DFT results

## Sb (space group Pm-3m), at 0.5 GPa
LDA results
density of states within about 0.2 eV of the Fermi level: 0.504 states/eV per atom
mean Fermi velocity: 15.64 10⁵ m/s

## ThCr2Si2-type LaCo2P2 (space group I4/mmm)
PBE results
density of states within about 0.2 eV of the Fermi level: 0.711 states/eV per atom
spin polarisation near the Fermi level: 34.74 %
largest spin moment on one atom: 0.462 μB
Drude plasma energy (mean over directions): 3.898 eV
Drude plasma energy (in the basal plane): 3.865 eV
Drude plasma energy (along c): 3.964 eV
experimental value: ordered moment = 0.4 μB (tetragonal, for Co)

## hexagonal TaSi<sub>2</sub> (space group P6<sub>2</sub>22, #180), at the lattice parameters of TaGe<sub>2</sub>
PBEsol results
density of states within about 0.2 eV of the Fermi level: 0.388 states/eV per atom

## Ge3C (space group P63mc)
rSCAN results
density of states within about 0.2 eV of the Fermi level: 0.153 states/eV per atom

## rock salt AlP (space group Fm-3m, #225)
r²SCAN results
density of states within about 0.2 eV of the Fermi level: 0.280 states/eV per atom
mean Fermi velocity: 6.436 10⁵ m/s

## NbSSe, 2D sheet, biaxial in-plane strain ε = +1.5%
LDA (VWN)+SOC results
density of states within about 0.2 eV of the Fermi level: 0.925 states/eV per atom

## orthorhombic CSi<sub>5</sub> (space group Imm2, #44), 2 GPa
PBE results
density of states within about 0.2 eV of the Fermi level: 0.077 states/eV per atom

## trigonal CrSe<sub>2</sub> (space group P-3m1, #164)
rVV10 results
density of states within about 0.2 eV of the Fermi level: 0.600 states/eV per atom
mean Fermi velocity: 3.675 10⁵ m/s
spin polarisation near the Fermi level: 66.70 %
largest spin moment on one atom: 2.418 μB